First-principles data

Crystal & Space group & System & experiment & Theory & Remark & Result \\
\hline
SrPd₇ & Fm3̄m & - & - & SG4 & - & bulk modulus 148 GPa \\
TiNbNi2Zn2 & P-3m1 & +2% uniaxial strain along [1-100] & - & PBEsol & without LO-TO splitting & highest zone-center phonon frequency 319 cm-1 \\
ZrSnSe₂Te₂ & C2/m & - & - & optB86b-vdW & - & density of states within about 0.4 eV of the Fermi level 0.232 states/eV per atom \\
LaNi₂Ge₂ & I4/mmm & - & - & HSE06 & - & volume 17.2 Å³/atom \\
ordered ZnS₀.₇₅Se₀.₂₅ & Pmn2₁ & - & - & Stillinger-Weber (force field) & without LO-TO splitting & highest zone-center phonon frequency 457 cm-1 \\
Ag8B3C & Pm-3m & - & - & HSE06 & doubtful: it includes the strain energy of another functional's geometry & energy of mixing from Ag2B and Ag2C in the Fm-3m structure -5.830 meV/atom \\
GaSbAs₂ & R3̄m & - & - & HSE06 & - & calculated band gap 0.00 eV \\
Co₄Al₃Ge & P4/mmm & under biaxial strain of -3% in the (001) plane & - & PBEsol+SOC & - & net magnetic moment 0.08 μB/atom \\
TiNbMo₂ & Fm3̄m & - & - & SCAN & doubtful: it includes the strain energy of another functional's geometry & formation energy -0.09 eV/atom \\
ordered In₀.₄Al₀.₆Sb₀.₈As₀.₂ & R3m & - & - & r2SCAN & without LO-TO splitting & highest zone-center phonon frequency 355 cm-1 \\
LaLuAg₂Cu₂Zn₆ & Imm2 & under biaxial strain of -0.8% in the (010) plane & - & PBEsol & without LO-TO splitting & highest zone-center phonon frequency 250 cm-1 \\
post-perovskite CaSnO₃ & - & -1% [100] uniaxial strain & - & PBEsol & - & energy relative to the unstrained cell 1.246 meV/atom; uniaxial stress, positive in tension -3.308 GPa \\
BaSrScAsO₆ & F4̄3m & - & - & PBEsol & - & volume 12.2 Å³/atom \\
MgCd4SSe4 & Imm2 & - & - & DD-RSH-CAM & - & calculated smallest direct gap 2.328 eV \\
Ca₃AgIn₂ & P4/mmm & - & - & HSE06 & - & formation energy -0.42 eV/atom \\
NaK₂I₃ & I4/mmm & - & - & HSE06+BSE & - & binding energy of the lowest direct exciton 0.655 eV; energy of the lowest bright exciton 4.015 eV; refractive index at 589 nm with excitons 1.989 \\
B₄PAsSb₂ & I4̄2m & - & - & LDA & - & mean electron effective mass 0.30 m_e \\
MnHfBr₆ & R3̄ & - & - & r2SCAN & - & highest zone-centre vibration of the computed cell 223.9 cm⁻¹; largest spin moment on one atom 4.601 μB \\
scheelite ScVO₄ & - & - & ScVO4 (I41/amd): optical gap = 3.49 eV (77 K, lowest band of the luminescence excitation spectrum) & N12-SX & - & calculated band gap 4.00 eV \\
ordered In₀.₂₅Ga₀.₅Al₀.₂₅P₀.₅As₀.₅ & Cm & - & - & r2SCAN+SOC & - & volume 22.8 Å³/atom \\
Cu2HgTiS4 & I-42m & - & - & DD-RSH-CAM+SOC & - & calculated band gap 1.60 eV \\
MgMoN2 & P63/mmc & -1.5% biaxial strain in the (10-10) plane & - & DSH & - & calculated smallest direct gap 2.286 eV \\
Cs5F4Cl & C2/m & - & - & r2SCAN & without LO-TO splitting & highest zone-center phonon frequency 200 cm-1 \\
Sr3SeO6 & R-3 & - & - & r2SCAN & - & volume 13.8 Å³/atom \\